Simulation summary

compound & symmetry & case & theory & remark & result & expt. \\
\hline
WSnS4 & P-3m1 & neutral S-on-W antisite, 48-atom cell & CAM-B3LYP & - & computed gap between filled and empty levels 0.000 eV & - \\
Be6Nb8V & Pm & far pair & PBEsol & - & density of states within about 0.4 eV of the Fermi level 0.930 states/eV per atom; interaction energy of the pair (negative for attraction) 0.195 eV & - \\
SrGa6 & P4/nbm & (101) surface, 4.8 Å film & HSE06 & doubtful: the cells may differ in a second way, such as a distortion that only some of them made, so their differences needn't come from the stated change & work function 3.26 eV & - \\
(100)-oriented LaZnAl surface & Pnma, orthorhombic & 11.5 Å thick film & PBEsol & - & work function 4.10 eV & - \\
CoCu$_{3}$ & C2/m, monoclinic & - & r²SCAN & - & lattice constant a 8.454 Å; lattice constant b 2.485 Å; lattice constant c 4.415 Å; density 9.065 g/cm³; mean distance to the nearest neighbour 2.485 Å; β of the conventional cell 99.72 ° & - \\
magnesium iodide (MgI$_{2}$) & R$\bar{3}$m, rhombohedral & sheet, 3 layers thick & r²SCAN+rVV10 & - & ionization potential 6.70 eV & - \\
MgCdTe$_{2}$ & Pmc2$_{1}$, orthorhombic & Bi at the Mg position (Bi$_\text{Mg}$), 1 in every 8 substituted & DD-RSH-CAM & - & computed gap between filled and empty levels 1.343 eV; net spin moment of the cell 1 μB; largest spin moment on one atom 0.409 μB & - \\
ThOI$_{2}$ & R3m, rhombohedral & sheet, 4 layers thick & LDA & doubtful & electron affinity 4.53 eV & - \\
(100)-oriented TiGeO$_{4}$ surface & I$\bar{4}$m2, tetragonal & 3.7 Å thick film & PBEsol & - & electron affinity 4.69 eV & - \\
Be$_{13}$AsTe$_{12}$ & P1, triclinic & near configuration & HSE06+D3(BJ) & doubtful: it includes the strain energy of another functional's geometry & interaction energy of the pair (negative for attraction) -0.013 eV & - \\
BeCdGe$_{2}$As$_{4}$ & I$\bar{4}$, tetragonal & - & HSE06 & - & hole mass (harmonic mean over directions) 0.158 m_e; energy of mixing from CdGeAs2 and BeGeAs2 in the I-42d structure 42.09 meV/atom & - \\
Hf5AlPb2 & I4/mcm & (101) surface, 4.9 Å film & r²SCAN & - & surface energy 1.47 J/m² & - \\
(110)-oriented La$_{3}$Ni$_{3}$Ge$_{2}$ surface & Cmcm, orthorhombic & 7.8 Å thick film & r²SCAN & - & work function 2.85 eV & - \\
Ti$_{4}$InSbN$_{2}$ & P$\bar{6}$m2, hexagonal & neutral N interstitial (N$_\text{i}$), 32 atoms per supercell, pure elements as reference & r²SCAN & - & defect formation energy -0.03 eV & - \\
TiPt & P4/mmm & - & r²SCAN & - & lattice constant a 2.807 Å; lattice constant c 3.873 Å & - \\
Pt$_{4}$Pd$_{5}$Zn$_{4}$ & - & (110) film, ≈14-Å-thick layer with the outermost Pt substituted by Au, indices in the ordered crystal's lattice basis & r²SCAN & - & work function 4.76 eV & - \\
SrCaNiSi3 & P-62m & - & SOGGA & doubtful: it includes the strain energy of another functional's geometry & energy of formation -0.56 eV per atom & - \\
GeTiTe3 & - & I substituting for Te in a sheet, 1 in 24 & PBEsol & doubtful: a missing or small moment may come from starting with too little spin, or none & substitution energy -0.20 eV & - \\
Y$_{2}$SnC & R$\bar{3}$m, rhombohedral & neutral Sn vacancy (V$_\text{Sn}$), 28 atoms per supercell, pure elements as reference & HSE06 & doubtful: it includes the strain energy of another functional's geometry & defect formation energy 1.83 eV & - \\
Bi$_{3}$Te$_{2}$S & P$\bar{3}$m1, trigonal & Pt at the Bi position (Pt$_\text{Bi}$) (next to 3 S), 1 in every 18 substituted & HSE06 & doubtful: it includes the strain energy of another functional's geometry & substitution energy 1.41 eV & - \\
(110)-oriented CrCo$_{4}$ surface & I4/m, tetragonal & 3.9 Å thick film & PBEsol+DMFT & - & largest lasting moment of a d shell in the paramagnet 1.080 μB; largest instantaneous moment of a d shell 2.336 μB; mass enhancement of the quasiparticles 2.501 & - \\
lithium oxide (Li$_{2}$O) & Fm$\bar{3}$m, cubic & (311) facet, 5.5 Å thick film & r²SCAN & - & electron affinity 1.16 eV & - \\
GeBiSbTe4 & Cm & - & r²SCAN+rVV10 & - & hole mass (harmonic mean over directions) 0.314 m_e & - \\
BaPtAl2 & R3m & neutral Ba vacancy, 32-atom cell, from the pure elements & SevenNet-l3i5 (machine-learned potential) & - & defect formation energy 1.87 eV & - \\
nickel selenide (NiSe) & P$\bar{3}$m1, trigonal & sheet, 1 monolayer & r²SCAN & - & work function 4.87 eV & - \\
lutetium pyrosilicate (Lu$_{2}$Si$_{2}$O$_{7}$) & P2$_{1}$/c, monoclinic & (010) facet, 10.6 Å thick film & HSE06 & - & computed smallest direct gap 5.669 eV & bulk Lu2Si2O7 (C2/m): optical gap = 7.15 eV (10 K, exciton peak in synchrotron VUV luminescence excitation) \\
Ti$_{10}$Si$_{7}$ & P$\bar{3}$1m, trigonal & - & r²SCAN & - & lattice constant a 7.556 Å; lattice constant c 5.215 Å & - \\
(11$\bar{2}$0)-oriented TaMoN surface & R3m, rhombohedral & 5.9 Å thick film & PBEsol & doubtful: the cell's symmetry or starting geometry may have kept it from a lower structure & work function 4.01 eV & - \\
GaAl$_{5}$As$_{2}$Sb$_{4}$ & P3m1, trigonal & neutral As vacancy (V$_\text{As}$) (site 2 of 2), 48 atoms/cell & r²SCAN & - & mean outward shift of the defect site's first shell of neighbours -0.110 Å; largest shift of a host atom 0.433 Å & - \\
aluminum oxide (Al$_{2}$O$_{3}$) & P6$_{3}$/mmc, hexagonal & (10$\bar{1}$0) facet, 10.5 Å thick film & EV93 & - & ionization potential 5.59 eV & - \\
Mg$_{4}$Te$_{3}$Se & Pm$\bar{3}$m, cubic & - & HSE06 & - & computed band gap 1.05 eV & - \\
Na$_{3}$Ba$_{3}$AsSb$_{2}$ & P$\bar{6}$2m, hexagonal & - & r²SCAN & - & energy of formation -1.06 eV per atom & - \\